DFT results

Compound  Space group  System  Method  Remark  Result  observed
Y2ZnSi  Amm2  -  PET-MAD-S 1.6 (machine-learned potential)  without LO-TO splitting  highest optical phonon frequency at Γ 269 cm⁻¹  -
Ag3LiPd2Y6  I4mm, #107  -  HISS  -  average DOS within approximately ±0.4 eV of the Fermi level 0.571 states/eV per atom  -
InS2Sc  P63/mmc, #194  -  HSE06 hybrid DFT  -  crystallographic density Dx 4.112 g cm⁻³; mean distance to the closest neighbouring atom 2.732 Å; length of lattice vector a 3.739 Å; lattice parameter c 14.94 Å; smallest separation between any indium atom and another atom 3.155 Å  -
Ba4Se8SiSn  Pm, #6  -  DFT (PBEsol)  -  calculated bandgap energy 1.40 eV  -
H5NaRb4  R-3m, #166  -  r2SCAN meta-GGA  -  hole effective mass mh* harmonically averaged over directions 1.601 mₑ  -
O4SbSc  P21/c, #14  -  PET-MAD-S 1.6+D3(BJ) (machine-learned potential)  -  G_Hill 100.3 GPa; aggregate Young's modulus Y (VRH) 256.1 GPa; νH 0.277; longitudinal sound speed in the polycrystalline material 7.727 km s⁻¹; transverse wave speed cT in a polycrystalline solid 4.293 km s⁻¹; Debye temperature from elastic constants 626.5 K  -
Ir7NiTa4  C2/m, #12  (001) plane strained biaxially by -2%  OFR2  -  average DOS within approximately ±0.4 eV of the Fermi level 0.563 states/eV per atom  -
Mg6ZnO7  I4/mmm  +2.4% biaxial strain in the (110) plane  DFT (PBEsol)  -  lowest zone-center optical phonon frequency (negative if imaginary) 100.1 cm⁻¹; κl,avg (300 K) 14.50 W/m-K; 300 K lattice thermal conductivity (LTC) transverse to the c axis 17.41 W/m-K; average lattice thermal conductivity of the isotopically pure crystal at 300 K 15.01 W/m-K  -
CuGaNi  Amm2, #38  -  DFT (PBEsol)  -  E_form -0.16 eV per atom  -
O6SeTe  R-3, #148  -1.2% strain applied along the [0001] axis  DFT (PBEsol)  without LO-TO splitting  highest optical phonon frequency at Γ 743 cm⁻¹  -
C6Ge5W  C222, #21  external pressure of 12 GPa  PET-OMAD-S (machine-learned potential)  -  mean atomic volume 11.5 Å³/atom  -
GeNb2SnZr2  Cmcm, #63  -  HSE06 hybrid DFT  -  transverse wave speed cT in a polycrystalline solid 2.806 km s⁻¹; Debye temperature from elastic constants 345.6 K  -
AsHf4N2Te  P-6m2, #187  -  r2SCAN meta-GGA  -  crystallographic density Dx 12.15 g cm⁻³; mean distance to the closest neighbouring atom 2.424 Å; length of lattice vector a 3.452 Å; lattice parameter c 12.51 Å; average N-site bond length (6 nearest neighbors) 2.294 Å  -
As2CaLaPd2  P-3m1, #164  +3.6% strain applied along the [11-20] axis  HSE06 hybrid DFT  doubtful  strain-induced change in total energy 9.408 meV/atom  -
Be2P3SbSi2  C2, #5  -  optPBE-vdW  -  mean atomic volume 18.8 Å³/atom  -
Al3BP3Sb  P3m1, #156  -  TM  -  average DOS within approximately ±0.2 eV of the Fermi level 0.151 states/eV per atom  -
CaCdSe7Zn5  R3m, #160  -  DFT (PBEsol)  -  hole effective mass mh* harmonically averaged over directions 0.455 mₑ  -
CsCl-type OSr  -  -  DFT-LDA  -  mean atomic volume 14.2 Å³/atom  OSr (Fm-3m): volume 17.19 Å³/atom (298 K, diffraction)
cubic double perovskite Ba2BiO6Ta  -  -  DFT-LDA  -  calculated lowest direct band-gap energy E_dir 2.553 eV  Ba2BiO6Ta (R-3): band gap 3.2 eV (film, 40 nm, optical absorption)
AgIrLa2  P4/mmm, #123  -  HISS+SOC  -  calculated bandgap energy 0.00 eV  -
Hg4Se2Te5Zn3  R3m, #160  (11-20) plane strained biaxially by +2.4%  PET-OMAD-S (machine-learned potential)  without LO-TO splitting  highest optical phonon frequency at Γ 202 cm⁻¹  -
In5N2P2Sb  R3m, #160  -  N12  -  E_form 0.22 eV per atom  -
CHfNi  P-62m, #189  -  SevenNet-l3i5 (machine-learned potential)  -  E_form -0.32 eV per atom  -
CsRbTe2  Pmc21, #26  -  PET-OMat-S+D3(BJ) (machine-learned potential)  without LO-TO splitting  highest optical phonon frequency at Γ 160 cm⁻¹  -